First-principles data

Formula  Symmetry  Case  experiment  Functional  Atomic volume [Å3/atom]
ScTaBi2Cl2  P2/m, no. 10  -  -  PBE+D3(BJ)  24.1
K2Mn2Ge2O7  P-31m, no. 162  -  -  PBE+U  13.6
galena (lead sulphide)  -  -  volume = 26.15 Å³/atom (diffraction)  r2SCAN  26.6
GeSiO4  P-421m, no. 113  at a pressure of 2.5 GPa  -  r2SCAN  8.5
In6Se7  P21/m  at 1 GPa  In6Se7 (P21) at ambient pressure: volume = 25.55 Å³/atom (diffraction)  LDA  24.2
Al2AsSb  R3m, no. 160  (0001) biaxial strain, ε = -0.8%  -  PET-OMat-S+D3(BJ) (machine-learned potential)  25.6
ScGaAl2N4  P-42m, no. 111  -  -  PBE  12.0
SnWO5  Pmn21, no. 31  (001) biaxial strain, ε = -1%  -  PBE  14.4
Cd3B2Ge3C2  P-6m2, no. 187  at a pressure of 3 GPa  -  SevenNet-l3i5 (machine-learned potential)  15.1
Li7NbO6  R3, no. 146  (0001) biaxial strain, ε = -2%  -  PET-OMat-S (machine-learned potential)  9.2
HfSiC2  P63mc, no. 186  -  -  SCAN  12.9
TaNbS2Se2  P3m1, no. 156  -  -  PBE+D3(BJ)  20.1